DFT results

Crystal & Symmetry & Case & experiment & Method & Remark & Result \\
\hline
In₃P₂As(11-20) surface & P3m1 & 4.2 Å film & - & DFT-PBE & - & calculated smallest direct gap 1.808 eV \\
iridarsenite (IrAs2) & P21/c & - & optical gap = 1.0 eV (298 K, approximate) & DFT-PBE & - & calculated band gap 0.88 eV \\
AlInN2 & Pmc21 & - & - & DFT-PBEsol & - & energy of mixing from InN and AlN in the P63mc structure 35.25 meV/atom \\
Cd₃Hg₃SSe₅ & P3m1 & Te replacing Se (site 3 of 5), 1 in 15 & - & DFT-PBEsol & - & substitution energy 0.46 eV \\
TiPtSiGe & Pmn2₁ & - & - & PET-OMAD-S (machine-learned potential) & - & lowest optical phonon at the zone centre (negative if imaginary) 76.38 cm⁻¹ \\
NaCl-type CaTe(001) surface & - & 18.9 Å film & CaTe (Fm-3m): electron affinity = 3.53 eV (temperature dependence of conductivity and thermionic emission) & DFT-PBEsol & - & electron affinity 3.12 eV \\
Ru₃Rh₂Al₅ & C2/m & - & - & DFT-PBEsol & doubtful & density of states within about 0.4 eV of the Fermi level 0.453 states/eV per atom \\
rock-salt CaSe & Fm-3m & - & smallest direct gap = 4.9 eV & DFT-PBE & - & calculated smallest direct gap 3.015 eV \\
ScCu₂InO₄(010) surface & C2/m & 6.5 Å film & - & PBEsol+U & - & electron affinity 3.69 eV \\
CrHf2CN2 & P3m1 & (11-20) surface, 4.8 Å film & - & DFT-PBEsol & - & mean distance to the nearest neighbour 2.026 Å; distance between the film's outermost nuclei 3.258 Å; shortest distance between two atoms 1.805 Å \\
OsGa₃(001) surface & P4₂/mnm & 13.5 Å film & - & DFT-PBEsol & - & calculated band gap 0.00 eV \\
TiCu₆Ga & P4/mmm & Li replacing Ga, 1 in 4 & - & SevenNet-0 (machine-learned potential) & - & substitution energy 0.31 eV \\